Calculated properties

According to r²SCAN+rVV10, against HSE06's band edges, Ni$_\text{i}$ in MgBeSn$_2$As$_4$ (space group I$\bar{4}$) has a depth of the donor charge transition level from the CBM of 1.01 eV and a distance of the deepest charge transition level from the closer band edge of 0.26 eV.

According to r²SCAN+U, Cu$_{32}$Hg$_{15}$SnO$_{64}$ (space group I$\bar{4}$) (remark: the magnetic order is undecided) has a magnetic moment per atom of 0.01 μ_B/atom.

At the r2SCAN meta-GGA level, CeAu2Al2 (space group P4/nmm) shows an atomic volume of 20.4 A^3/atom.

At the r2SCAN meta-GGA level, tetragonal Rh$_2$MnSb shows an rms group velocity of electrons at the Fermi energy of 7.39 10⁵ m/s, an ω$_p$,a of 4.09 eV, an intraband plasma frequency for b-axis polarisation of 4.09 eV and a plasma frequency ω$_p$ along c of 7.47 eV.

At the r2SCAN meta-GGA level, VAu$_5$ (space group C2/m) shows an atomic volume of 17.2 A^3/atom.

As measured, TaTe4 (P4cc) has a volume of 28.89 Å³/atom (diffraction). At the r²SCAN+rVV10 level, tantalum tetratelluride (TaTe$_4$) (space group P4/ncc) shows an atomic volume of 29.6 A^3/atom.

According to HSE06 hybrid DFT, strontium orthogermanate (Sr$_2$GeO$_4$) (space group Pna2$_1$) has an atomic volume of 15.0 A^3/atom.

According to the study of adsorption in HSE06+D4 (starting from r²SCAN's structures), the (100) surface of LiMg6Ga (space group Amm2) (remark: on one of two sides that nearly tie) has a ΔE$_{ads}$ of Cl (HSE06-D4) of -2.09 eV.